Computed values

compound & symmetry & system & method & remark & result & experimental value \\
\hline
trigonal MgCd$_3$Zn$_2$S$_6$ & P3m1, No. 156 & -3% biaxial strain in the (11-20) plane, other dimensions held & hybrid DFT (HSE06) & - & calculated lowest direct band-gap energy E$_{dir}$ 2.628 eV; hole conductivity effective mass (directional harmonic mean) 0.610 m0; average in-plane stress (tensile positive) -4.871 GPa & - \\
CrB-type yttrium monosilicide & Cmcm, No. 63 & - & rMGGAC & - & average DOS within approximately ±0.2 eV of the Fermi level 0.447 states/eV per atom; ⟨v$_F$⟩ 5.024 10⁵ m/s & - \\
CuIr7 & Fm-3m & -3% biaxial strain in the (001) plane, other dimensions held & DFT (LDA) & doubtful: the average over energy may be far from the value at the Fermi level itself, and can even change the other way & average DOS within approximately ±0.2 eV of the Fermi level 1.213 states/eV per atom & - \\
orthorhombic Sb$_5$GaP$_5$As & Pmm2, No. 25 & on the lattice of In5GaP5As & DFT-PBEsol & - & average DOS within approximately ±0.4 eV of the Fermi level 0.496 states/eV per atom & - \\
tetragonal MnCu$_{14}$Sn & P4/mmm, No. 123 & on the lattice of MnNi14Sn & DFT (r2SCAN) & - & net spin moment 0.27 μB/atom & - \\
orthorhombic PbSnMgTe$_3$ & Imm2, No. 44 & +3% biaxial strain in the (100) plane & MACE-MPA-0 (machine-learned potential) & - & energy relative to the unstrained structure 11.88 meV per atom; average in-plane stress (tensile positive) 1.890 GPa & - \\
hexagonal rubidium hexafluoromanganate(IV) & P6$_3$mc, No. 186 & no spin & DFT-PBEsol & - & energy difference ΔE with respect to the ferromagnetically initialised state 1963 meV per Mn atom & - \\
tetragonal LiO$_2$I & P4$_2$/ncm, No. 138 & - & BEEF-vdW & - & calculated bandgap 0.77 eV & - \\
monoclinic NiAg$_5$In$_4$ & C2/m, No. 12 & - & PET-OMat-S (machine-learned potential) & - & average volume per atom 21.3 Å³ per atom & - \\
tetragonal molybdenum digermanide & - & +2.4% biaxial strain in the (100) plane & GW (G₀W₀@PBEsol) & - & calculated bandgap 0.00 eV & unstrained MoGe2 (phase not stated): band gap = 0 eV (metallic, no gap) \\
trigonal InAl$_3$Sb$_3$As & P3m1, No. 156 & - & hybrid DFT (HSE06) & - & average volume per atom 29.0 Å³ per atom & - \\
tetragonal Ba1 Ge2 Pd1 Si1 & I4mm & under biaxial strain of +1.5% in the (001) plane & DFT (LDA) & - & average DOS within approximately ±0.2 eV of the Fermi level 0.392 states/eV per atom & - \\
Ni3Zn & I4/mmm & - & r2SCAN+rVV10 & - & net spin moment 0.38 μB/atom & - \\
I & I4/mmm & - & GW (G₀W₀@PBEsol) & - & average DOS within approximately ±0.2 eV of the Fermi level 0.469 states/eV per atom; ⟨v$_F$⟩ 13.31 10⁵ m/s & - \\
MgLaIrGe2 & I-4m2 & +1.2% uniaxial strain along [001] & TPSS & - & average DOS within approximately ±0.2 eV of the Fermi level 0.462 states/eV per atom; energy relative to the unstrained structure 1.161 meV per atom; uniaxial tensile stress (negative in compression) 1.583 GPa & - \\
rhombohedral Ta$_2$Si$_6$C$_7$Ge & R3m, No. 160 & - & DFT (r2SCAN) & - & average DOS within approximately ±0.4 eV of the Fermi level 0.193 states/eV per atom & - \\
La2TbAg & I4/mmm & - & hybrid DFT (HSE06) & - & average DOS within approximately ±0.2 eV of the Fermi level 0.889 states/eV per atom; near-E$_F$ spin polarization -4.28 %; maximum site-projected spin moment 6.230 μ_B & - \\
orthorhombic CrAu$_2$ & Pnma, No. 62 & at 6 GPa & DFT (r2SCAN) & - & net spin moment 0.00 μB/atom & - \\
CaIrFeGe2 & I-4m2 & - & MS-B86bl & doubtful & average volume per atom 17.4 Å³ per atom & - \\
orthorhombic FeGaSn & Pmmm, No. 47 & - & DFT (r2SCAN) & not the ground state; doubtful & average volume per atom 16.9 Å³ per atom & - \\
hexagonal Hf$_4$GaC$_3$ & P6$_3$/mmc, No. 194 & - & DFT-PBEsol & - & average DOS within approximately ±0.4 eV of the Fermi level 0.212 states/eV per atom & - \\
trigonal RbCdSbCl$_6$ & P312, No. 149 & +2.4% biaxial strain in the (0001) plane & hybrid DFT (HSE06) & - & calculated bandgap 4.23 eV & - \\
tetragonal LaAu$_4$Ge$_3$ & P4/mmm, No. 123 & - & hybrid DFT (HSE06) & - & calculated bandgap 0.00 eV & - \\
tetragonal cobalt monoboride & I4$_1$/amd, No. 141 & +1% biaxial strain in the (001) plane & hybrid DFT (HSE06) & - & average volume per atom 7.6 Å³ per atom & unstrained CoB (Pnma): volume = 7.86 Å³/atom (diffraction) \\